Computed values

Formula & Symmetry & Case & measured & Functional & Remark & Result \\
\hline
rhombohedral N2W3 & R-3c, No. 167 & - & - & LDA & - & formation energy -0.36 eV per atom \\
Sr3Ti2PbO9 & P-3m1 & - & - & r2SCAN & - & formation energy -2.90 eV per atom \\
orthorhombic B2CrRe & Amm2, No. 38 & - & - & HSE06 & - & formation energy -0.11 eV per atom \\
tetragonal GeTaV & P4/nmm, No. 129 & - & - & mBEEF & - & DOS near EF (about ±0.4 eV) 0.525 states/eV per atom \\
monoclinic Ge2Si2VW & Cm, No. 8 & - & - & PBEsol & - & average volume per atom 13.8 Å³ per atom \\
tetragonal NPSc2 & P4/mmm, No. 123 & - & - & PBEsol & - & frequency of the lowest Γ-point optical mode (negative values denote imaginary frequencies) -166.6 1/cm \\
trigonal cadmium fluoride (CdF2) & P3m1, No. 156 & - & CdF2 (Fm-3m): smallest direct gap = 8.4 eV & LDA & - & calculated Eg^dir 2.475 eV \\
tetragonal Co4Cr & I4/m, No. 87 & - & - & PET-OMat-S (machine-learned potential) & - & K0 129 GPa \\
orthorhombic dicopper tin trisulfide (Cu2SnS3) & Cmc21, No. 36 & - & Cu2SnS3 (Cc): formation enthalpy = -263.8 kJ/mol (powder, measured enthalpy of 2CuS + SnS reaction) & PBEsol & - & formation energy -0.36 eV per atom \\
tetragonal SnTi2 & I4/mmm, No. 139 & shear strain of +2.4% between the [001] and [100] directions & - & rev-vdW-DF2 & without LO-TO splitting & highest optical phonon frequency at Γ 254 1/cm \\
tetragonal AuCa3In2 & P4/mmm, No. 123 & - & - & r²SCAN+D3(BJ)-ATM & - & average volume per atom 26.1 Å³ per atom \\
tetragonal As4SnTl2Zn & I-42m, No. 121 & lattice fixed to that of ZnTl2SnP4 & - & MACE-MPA-0 (machine-learned potential) & without LO-TO splitting & highest optical phonon frequency at Γ 262 1/cm \\
cubic OPb2SSr6 & Fm-3m, No. 225 & - & - & PBEsol & - & elastic-constant Debye temperature TD 240.0 K \\
tetragonal MnPt8 & I4/mmm, No. 139 & - & - & HSE06 & - & DOS near EF (about ±0.2 eV) 0.552 states/eV per atom; spin polarization near the Fermi level 1.20 %; maximum site-projected spin moment 4.324 Bohr magnetons \\
Ge3Si2C & P3m1 & +1% biaxial strain in the (10-10) plane, other dimensions held & - & SevenNet-0 (machine-learned potential) & - & ΔE vs. the undeformed cell 2.117 meV/atom; average of the two in-plane principal stresses (tension taken as positive) 1.846 GPa \\
chalcopyrite zinc tin nitride & I-42d, No. 122 & pressurized to 2.5 GPa & - & HSE06 & - & ΔV/V -1.572 % \\
trigonal ordered HfPtSe3.5Te0.5 & P3m1, No. 156 & pressurized to 2 GPa & - & HISS+SOC & doubtful: the gap is so narrow that the bands may be crossed or inverted & calculated Eg^dir 1.074 eV \\
NbWRu6Si4 & I4/mmm & -1% uniaxial strain along [001] & - & PBEsol & - & mean lateral strain ε_lat 0.307 % \\
tetragonal CaRhSi & P4/nmm, No. 129 & - & - & optPBE-vdW & - & formation energy -0.81 eV per atom \\
hexagonal AsMoNi & P-62m, No. 189 & - & - & r2SCAN & - & average volume per atom 13.4 Å³ per atom \\
CdPdNiIn & F-43m & on the lattice of MgPdNiIn & - & PBEsol & - & magnetization M 0.00 μB/atom \\
cubic zirconium monogermanide (ZrGe) & Fm-3m, No. 225 & - & - & HSE06 & - & DOS near EF (about ±0.2 eV) 0.191 states/eV per atom; Fermi-surface average of vF 5.743 10⁵ m/s \\
tetragonal GeMn2Pt & P4/mmm, No. 123 & -1.2% axial strain in the [100] direction & - & HSE12 & - & average volume per atom 15.7 Å³ per atom \\
alpha-lithium boron nitride & - & pressurized to 5 GPa & Li3BN2 (P42/mnm) at ambient pressure: volume = 9.45 Å³/atom (diffraction) & PBEsol & - & average volume per atom 8.6 Å³ per atom \\
orthorhombic ordered Sr0.5Ca0.5PbO3 & Pmc21, No. 26 & - & - & PBEsol & doubtful & hole effective mass (harmonic mean over directions) 1.116 m0 \\
tetragonal Li5PS & P4/mmm, No. 123 & - & - & PBEsol & - & average volume per atom 13.9 Å³ per atom \\
tetragonal GaHfTa & P4/nmm, No. 129 & - & - & PET-OMat-S (machine-learned potential) & - & average volume per atom 18.8 Å³ per atom \\
YScZnAg & F-43m & - & - & HSE06 & - & DOS near EF (about ±0.2 eV) 0.602 states/eV per atom; Fermi-surface average of vF 5.494 10⁵ m/s \\
cubic Ba2O6TaTl & Fm-3m, No. 225 & uniaxial [001] strain of +1.6%, laterally clamped & - & HSE06 & - & average nearest-neighbor distance 2.207 Å; minimum first-shell coordination distance d_min of O 1.983 Å; largest O–ligand distance in the first coordination shell 2.278 Å \\
AgCuF6 & R-3 & -1.2% biaxial strain in the (11-20) plane & - & AM05 & doubtful: a missing or small moment may come from starting with too little spin, or none & maximum site-projected spin moment 0.000 Bohr magnetons \\
orthorhombic Al3PtTi2 & Cmmm, No. 65 & - & - & EAM (force field) & doubtful: it relaxed to a cell whose proportions differ from the given one's by over 8% & K0 108 GPa \\
tetragonal Al4FeMn3 & P4/mmm, No. 123 & (110) biaxial strain, ε = +3% & - & HSE03 & doubtful: it relaxed to a cell whose proportions differ from the given one's by over 8% & magnetization M 1.68 μB/atom \\